With BEEF-vdW, we obtain for Al1 Co1 Mo1 Ru1 in Pmmm (using the TaRuCoAl cell parameters) an element-resolved orbital moment for the most magnetic element of 0.064 Bohr magnetons. With r2SCAN+D3(BJ)+SOC, we obtain for Sc4SiGe3 in Cm (remark: doubtful: it includes the strain energy of another functional's geometry) an enthalpy of formation of -0.94 eV per atom. Calculations on S1 Se5 V1 Zr2 in P3m1 with LDA yield a magnetic moment per atom of 0.12 μ_B/atom. With LDA, we obtain for C₆H₂Br₂N₂O in P2₁2₁2₁ (remark: doubtful: it includes the strain energy of another functional's geometry) an enthalpy of formation of 0.04 eV per atom. Calculations on Cu2 Se2 Te1 Ti1 in Imm2 with LDA (remark: doubtful: it includes the strain energy of another functional's geometry) yield an enthalpy of formation of -0.40 eV per atom. With LAK, we obtain for GaAlNAs in P3m1 an electronic DOS in a window of about ±0.2 eV centered on the Fermi energy of 0.098 states/eV per atom. With PBEsol, we obtain for InAl3P2SbAs in Cm (-1% biaxial strain in the (100) plane) (remark: doubtful) an electron band mass of 0.14 m0. With rMS-RPBEl, we obtain for epsilon-iron monosilicide a calculated minimum vertical band gap of 0.397 eV. Experiment gives it a smallest direct gap of 0.07 eV (cubic FeSi (B20), single crystal, 7 K, spectroscopic ellipsometry). Calculations on H1 K1 O3 S1 in P-1 with LDA yield an electron band mass of 1.46 m0. Calculations on Fe1 Si3 Zr2 in P6₃/mmc with MACE-MPA-0 (machine-learned potential) yield a compression modulus of 166 GPa. With PBEsol, we obtain for Ag3 Cu3 Pt1 in Cmcm (biaxially strained by +1% in the (100) plane) an electronic DOS in a window of about ±0.4 eV centered on the Fermi energy of 0.304 states/eV per atom, a strain energy per atom of 1.559 meV per atom and a mean biaxial stress (tension positive) of 1.634 GPa. With HSE06, we obtain for Mg6TiO8 in Fm-3m a lowest zone-center optical phonon frequency (negative if imaginary) of 191.9 cm⁻¹.